Computed values

[PBEsol+SOC] Pt2SrSiGe (I4mm, #107): density of electronic states g(E) within roughly 0.2 eV on either side of the Fermi level = 0.534 states/eV per atom
[rVV10] C26H10F2N4S2 (P-1, #2), at 4 GPa (remark: doubtful: the cell isn't fully relaxed): hole effective mass mh* harmonically averaged over directions = 1.209 m0
[GAM] PdCuFe2Te8 (C2/m, #12): magnetic moment per atom = 0.2 μB per atom
[DFT-HSE06] SnHgCuAgSe4 (Aem2, #39): density of electronic states g(E) within roughly 0.4 eV on either side of the Fermi level = 0.092 states/eV per atom
[PET-OMat-S (machine-learned potential)] HfMoSi (P-62m): incompressibility = 181 GPa
[CHGNet 0.3.0 (machine-learned potential)] InNiSc2O6 (R3, #146): min. optical phonon freq. at Γ (imag. as negative) = 129.6 cm^-1
[DFT-r2SCAN] BeK4AsP (R3m, #160): ΔHf = -0.5 eV atom⁻¹
[HSE06@PBE] Sn3S4Se2, sheet: calculated VBM–CBM gap = 1.7 eV
[MS-B86bl] D022 Al3Zr: density of electronic states g(E) within roughly 0.2 eV on either side of the Fermi level = 0.341 states/eV per atom, average electron speed at the Fermi level = 6.044 10⁵ m/s
[DFT-PBEsol] SnHgCu2Se4 (Fmm2, #42): average volume per atom = 24 Å³ per atom; vs experiment: SnHgCu2Se4 (I-42m): volume 24.25 Å³/atom (diffraction)
[TPSS] ScYN2 (C2/m, #12) (remark: doubtful: it includes the strain energy of another functional's geometry): configurational energy (C2 ordering taken as zero) = -0.272 meV atom⁻¹
[DFT-PBEsol] Zr2CN (C2/m), on the lattice of Ti2CN: density of electronic states g(E) within roughly 0.2 eV on either side of the Fermi level = 0.216 states/eV per atom